Computed values

compound, space group, functional, volume [Å^3/atom], expt.
ZnScGaO4, Imma, r2SCAN+D3(BJ), 11.0, -
NbNO, C2/m, MACE-MPA-0 (machine-learned potential), 14.2, NbNO (P21/c): volume 10.65 Å³/atom (diffraction)
BiCl3, Pm-3m, GGA-PBE, 40.8, BiCl3 (Pna21): volume 27.58 Å³/atom (diffraction)
TiTaRu4Al2, P4/mmm, GGA-PBE, 14.4, -